First-principles data

r²SCAN gives scheelite-type VYO4 a K0 of 155 GPa. When VYO4 (I41/a) is measured, the bulk modulus is 138 GPa (powder, high-pressure XRD).

PBEsol gives V2Hf2C3N in Pmmm, no. 47 a K0 of 263 GPa.

PET-OMat-S (machine-learned potential) predicts that intermetallic TiPtCoAl in F-43m, no. 216 (remark: not the ground state) has a K0 of 172 GPa.

PBEsol predicts that the magnesium cobalt manganese oxide MgCoMn3O8 in P6_3mc, no. 186 (remark: not the ground state) has a K0 of 164 GPa.

PBEsol gives the strontium zinc aluminum silicide Sr3ZnAl3Si2 in P-62m, no. 189 a K0 of 55 GPa.

PET-OMat-S+D3(BJ) (machine-learned potential) gives TiSeHI in R3m, no. 160 a K0 of 55 GPa.

PBEsol gives Cu4Na2K2TeSe3 in Cm, no. 8 a K0 of 39 GPa.

PBEsol predicts that the barium strontium palladium arsenide BaSrPd2As2 in P-3m1, no. 164 has a K0 of 70 GPa.

PET-OMAD-S (machine-learned potential) gives the nickel silicide NiSi2 in Fm-3m, no. 225 a K0 of 156 GPa.

PBEsol gives intermetallic Sc3Co6CdIn2 in C2/m, no. 12 a K0 of 145 GPa.

HSE06 gives intermetallic Pt7Ag in Fm-3m, no. 225 a K0 of 250 GPa.

rVV10 predicts that HfPt2SSe5 in P3m1 has a K0 of 44 GPa.